- Li2In2SiTe6 [Cc, monoclinic]: r2SCANh formation energy -0.63 eV/atom
- BaMg2Cu2 [I4/mmm, tetragonal]: PBE bulk modulus 37 GPa
- 4H-SrMnO3 [P63/mmc], transition: Néel: r2SCAN+U fit to orders, Monte Carlo Néel temperature by the fit to orders 151 K [lab value: Néel temperature = 278 K]
- Sm2Te2S [Ibam, orthorhombic]: PBE (remark: 4f moments left out) magnetic moment 0.00 μB/atom
- Th5As6Br2 [C2]: r2SCAN+rVV10 volume 27.4 Å³/atom
- K4Sn [Im-3m, cubic]: r2SCAN+rVV10 magnetic moment 0.00 μB/atom
- Fe2O(AsO4) [I41/amd, tetragonal]: r2SCAN volume 12.1 Å³/atom
- NaAlSn2S6 [I-42d]: r2SCAN density 2.93 g/cm³, energy above competing phases 37 meV/atom, cohesive energy 3.70 eV/atom
- Pb2NiTeO6 [C2/m, monoclinic]: r2SCAN largest atomic moment 1.66 μB, magnetisation 0.00 T, lead of parallel spins over the best other order -32 meV per magnetic atom
- PdIF [Pca21, orthorhombic]: rev-vdW-DF2 magnetic moment 0.00 μB/atom
- sodium bifluoride (NaHF2) [P63/mmc, hexagonal]: rev-vdW-DF2 formation energy -2.05 eV/atom [lab value: NaHF2 (R-3m): formation enthalpy = -920.5 kJ/mol, or -2.385 eV/atom (298.15 K, evaluated thermochemical table)]
- ordered Hf0.5Zr0.5SiSe [P4/nmm, tetragonal]: r2SCAN magnetic moment 0.00 μB/atom